DFT results

In the lab, Bi2S3 (Pnma) shows a = 11.269, b = 3.972, c = 11.129 Å (diffraction, on the paper's own axes). In the lab, unstrained Bi2S3 (orthorhombic, Pnma) shows a density of 6.81 g/cm³. We ran r2SCAN+D3(BJ) on bismuthinite (Bi₂S₃) (-2% uniaxial deformation along [001]) and found that its lattice parameter a is 11.43 Å, its unit-cell parameter b is 4.001 Å, its c-axis length is 10.85 Å, its calculated density is 6.886 g/cc, its mean NN distance is 2.662 Å and its shortest Bi–neighbor distance in the first coordination shell is 2.616 Å.

We ran r2SCAN+SOC on Pt₂Nb (space group Fd-3m, no. 227) (using the NbNi₂ cell parameters) and found that its electronic DOS in a window of about ±0.2 eV centered on the Fermi energy is 0.803 states/eV per atom.